formula; space group; case; experiment; functional; remark; result
In2GaSb2As; P3m1; -; -; SevenNet-0 (machine-learned potential); -; volume 32.1 Å³/atom
Cl₃LiNb; P6₃/mmc, no. 194; -; -; revPBE; doubtful; density of states within about 0.2 eV of the Fermi level 0.475 states/eV per atom
ZrV5CN5; P3m1; -; -; r2SCAN; -; formation energy -1.12 eV/atom
cubic lead(II) titanate; -; optimization started from an orthorhombic Pmmm cell; -; TPSS; -; energy relative to the Pm-3m structure 0.00 meV/atom
diindium trioxide; R3̄, no. 148; -; In2O3 (R-3c): volume 12.61 Å³/atom (diffraction); PBEsol; -; volume 13.5 Å³/atom
In6AlAs4Sb3; R3m; +2% biaxial strain in the (0001) plane; -; PET-OMat-S (machine-learned potential); -; volume 32.6 Å³/atom
SnGeO4; Pnc2; -1.5% biaxial strain in the (001) plane; -; PBE0@PBE; -; theoretical band gap 4.15 eV
CuAu-ordered Ga₀.₅Al₀.₅N; P4̄m2, no. 115; -2% equibiaxial strain in (001); -; PBE; -; volume 11.0 Å³/atom
CoNiBr4; -; sheet; -; vdW-DF-cx; -; work function 5.78 eV
Al₂C₃Zr₅; R3̄m, no. 166; uniaxial strain ∥ [0001]: -1.6%; -; PBE; -; density of states within about 0.2 eV of the Fermi level 0.277 states/eV per atom
AgF₂Na; R3̄m, no. 166; -; -; PBE+D3; -; formation energy -1.84 eV/atom
HfZrSnSe6; -; sheet, on the lattice of HfZrTiSe6; -; PBE; -; electron affinity 5.45 eV
Co₃Fe₂Ni₂Pt; Pmmm, no. 47; -3% equibiaxial strain in (001); -; PBEsol; -; "lattice constant a 3.476 Å; lattice constant b 3.490 Å; lattice constant c 7.251 Å; density 11.34 g/cm³; mean distance to the nearest neighbour 2.456 Å; shortest distance from Ni to its first shell of neighbours 2.463 Å"
aluminium; Fm3̄m, no. 225; pressure: 4 GPa; Al (Fm-3m) at ambient pressure: band gap 0 eV (a metal, no gap); AM05; -; theoretical band gap 0.00 eV
CoRu; P4/nmm, no. 129; -; -; r2SCAN; -; "density of states within about 0.2 eV of the Fermi level 1.099 states/eV per atom; mean Fermi velocity 3.914 10⁵ m/s; spin polarisation near the Fermi level -27.18 %; largest spin moment on one atom 1.884 μB"
Sr3Ti2ZrO9; P4/mmm; at 2 GPa; -; PET-MAD-S 1.6 (machine-learned potential); -; volume 12.6 Å³/atom
MoN₂Nb; P6̄m2, no. 187; -; -; PBE; doubtful: it includes the strain energy of another functional's geometry; formation energy -0.63 eV/atom
BiSbSe3; -; sheet; -; r2SCAN+D3(BJ); doubtful; electron affinity 4.86 eV
AsIn₂N; R3m, no. 160; -3% equibiaxial strain in (0001); -; LDA; doubtful; mean Fermi velocity 3.888 10⁵ m/s
Ag2Ga2SeS3; P1; -; -; r2SCAN; -; volume 22.3 Å³/atom
Al₃Ga₃In₂N₈; Pm, no. 6; -; -; r2SCAN; -; "lattice constant a 5.605 Å; lattice constant b 3.238 Å; lattice constant c 10.61 Å; density 5.451 g/cm³; mean distance to the nearest neighbour 1.931 Å; β of the conventional cell 90.02 °"
tripotassium phosphide; P6₃/mmc, no. 194; -; -; PW91; -; theoretical smallest direct gap 0.346 eV
RuCu; C2/m; -; -; MACE-MPA-0 (machine-learned potential); -; lowest optical phonon at the zone centre (negative if imaginary) 105.1 cm⁻¹
LuPtTaZn; P4mm, no. 99; same cell size and shape as ScTaPtZn; -; LAK; -; theoretical band gap 0.00 eV
C15 ZrMn2; Fd-3m; -; -; PBEsol; -; "density of states within about 0.2 eV of the Fermi level 1.095 states/eV per atom; spin polarisation near the Fermi level 35.53 %; largest spin moment on one atom 0.788 μB"
Si₅Sn; P3m1, no. 156; under +3.6% shear between [0001] and [112̄0]; -; PBEsol; -; "energy relative to the unstrained cell 3.701 meV/atom; shear stress 1.531 GPa"
Co₂Fe₃Mn; P3̄m1, no. 164; +1% equibiaxial strain in (0001); -; PBEsol; -; net magnetic moment 2.09 μB/atom
Mo₃ReS₈; Imm2, no. 44; uniaxial strain ∥ [100]: +1.5%, transverse dimensions constant; -; rev-vdW-DF2; -; theoretical band gap 0.00 eV
Bi₂Ga₂GeTe₇; P3̄m1, no. 164; same cell size and shape as GeBi₂Sb₂Te₇; -; LDA; -; density of states within about 0.4 eV of the Fermi level 0.381 states/eV per atom
CGePbSn; Pmm2, no. 25; pressure: 4.5 GPa; -; rev-vdW-DF2; -; density of states within about 0.2 eV of the Fermi level 0.239 states/eV per atom
KBi2; Fd-3m; -; -; r2SCAN; doubtful; formation energy -0.33 eV/atom
Li2MgMn3O8; R-3m; -; -; RPBE; -; theoretical band gap 1.11 eV